First-principles data

Compound; Space group; System; Theory; Computed band gap [eV]; measured
orthorhombic PSeZr; Immm; -; HSE06; 0.00; -
orthorhombic gallium aluminum nitride (GaAl2N3); Imm2; (001) plane strained biaxially by +1%; WC; 3.21; GaAl2N3 (alloy, P63mc): band gap = 4.87 eV (film, optical transmittance and reflectance)